With HSE06@PBE, we obtain for cubic strontium stannate [Pm-3m] (at 2.5 GPa) a theoretical band gap of 3.33 eV. Measurements on SrSnO3 (Pnma) at ambient pressure find a band gap of 4.1 eV.

With DFT (PBE), we obtain for Na2YAuCl6 [Fm-3m] (at 4 GPa) an electron effective mass of 0.42 electron masses.

Calculations on SiP2O7 [P63/m] (started as P63/m) with PBE+D3(BJ) yield a volume of 11.6 Å³ per atom. Experiment gives SiP2O7 (P21/c) a volume of 11.01 Å³/atom (diffraction).

Calculations on CdAg [Pm-3m] with DFT (PBEsol) yield a volume of 18.0 Å³ per atom. As measured, CdAg (Pm-3m) has a volume of 18.46 Å³/atom (diffraction).

Calculations on tetragonal PbCaTi2O6 [P4/mmm] with PET-OMat-S (machine-learned potential) yield a volume of 12.1 Å³ per atom.

Calculations on AlGaN2 [P4/mmm] (+1% uniaxial strain along [110]) with PBE+D3(BJ) yield a lowest optical phonon at the zone centre (negative if imaginary) of 212.7 cm⁻¹ and a mean electronic relative permittivity of 6.529. Measurements on Al0.5Ga0.5N (alloy, P63mc) find an electronic permittivity of 4.4 (film, in the basal plane, infrared ellipsometry).

Calculations on tetragonal Tl2PdCl4 [P4/mmm] with DFT (PBE) yield a formation energy of -0.86 eV per atom.

Calculations on monoclinic MgSc2GeO6 [P2_1/c] (at 10 GPa) with HSE06 hybrid DFT yield a theoretical band gap of 6.50 eV.

With PBE+D3(BJ), we obtain for hexagonal WMo3S8 [P-6m2] (+1% biaxial strain in the (0001) plane) a lattice constant a of 3.181 Å, a lattice constant c of 24.09 Å, a density of 5.729 g/cm³, a mean distance to the nearest neighbour of 2.408 Å, a shortest distance from S to its first shell of neighbours of 2.406 Å and a longest distance from S to its first shell of neighbours of 2.413 Å.

Calculations on GeSnO4 [Cmmm] with AM05 yield a volume of 10.8 Å³ per atom.

Calculations on a free-standing 2D crystal of copper(II) oxide with DFT (PBE) yield a mean distance to the nearest neighbour of 1.951 Å, a height between the outermost atoms of 0.521 Å, a lattice constant a of 3.866 Å and a mean distance from the Cu site to its 4 nearest neighbours of 1.951 Å.

With HSE06 hybrid DFT, we obtain for cubic Ag2O [Pn-3m] (-0.8% biaxial strain in the (110) plane) (remark: doubtful: the step to a band edge, which was taken from another method's bands, may not hold here) a theoretical smallest direct gap of 1.211 eV. Experiment gives unstrained Ag2O (Pn-3m) a band gap of 1.2 eV.

With DFT (PBE), we obtain for PtAl4 [I4/m] (remark: doubtful: it includes the strain energy of another functional's geometry) a formation energy of -0.38 eV per atom.

Calculations on orthorhombic HfZr2TiO8 [C222] (+1% biaxial strain in the (001) plane) with HSE06 hybrid DFT yield a theoretical smallest direct gap of 4.595 eV.

With DFT (PBE), we obtain for HfTi5Si6 [Pmmm] (at 10 GPa) a density of states within about 0.4 eV of the Fermi level of 0.539 states/eV per atom.

Calculations on trigonal MgZn3Se2Te2 [P3m1] with DFT (PBEsol) yield a volume of 26.1 Å³ per atom.